Calculated properties

compound; symmetry; system; method; cell volume per atom [A^3/atom]; experimental value
Si5Ge3; P-43m; at 1 GPa; r2SCAN meta-GGA; 21; -
Al2Mo; Fm-3m, #225; -; EAM (force field); 21; -
NSc; P6_3/mmc, #194; (0001) biaxial strain, ε = +1.5%; optB88-vdW; 14; unstrained NSc (Fm-3m): volume 11.46 Å³/atom (diffraction)
Zn5S3SeTe; Imm2; -0.5% biaxial strain in the (001) plane; r2SCAN meta-GGA; 22; -
AuCuSn2; Pnnm, #58; uniaxially strained by +2% along [001]; DFT-LDA; 20; -
ordered SnSe0.5Te0.5; P4/mmm, #123; under 1.5 GPa pressure; DFT-LDA; 27; -
AsBiCdSn; R3m, #160; -; DFT (PBE); 34; -
In4GaP2Sb3; R3m; -; PET-OMat-S (machine-learned potential); 31; -
10H-CSi; P3m1, #156; uniaxially strained by +1% along [1-100]; PET-OMAD-S (machine-learned potential); 10; unstrained CSi (P3m1): volume 10.34 Å³/atom (diffraction)
Ga5InN6; P3m1, #156; -; TPSS; 12; -
Zr2HfO6; P-3m1; -; DFT (PBE); 11; -
AlW3; Immm, #71; uniaxially strained by +2.4% along [001]; DFT (PBE); 16; -
ordered CdS0.5Se0.5; P4/mmm, #123; under 6 GPa pressure; PBE+D3; 20; -
MoN2Ti; P-6m2, #187; -; MACE-MPA-0 (machine-learned potential); 10; -
AgTe3; Im-3m; +1.5% uniaxial strain along [111]; DFT-LDA; 27; unstrained AgTe3 (R3m): volume 28.44 Å³/atom (diffraction)
CoSiV; F-43m, #216; -; DFT (PBE); 13; CoSiV (Pnma): volume 12.23 Å³/atom (293 K, diffraction)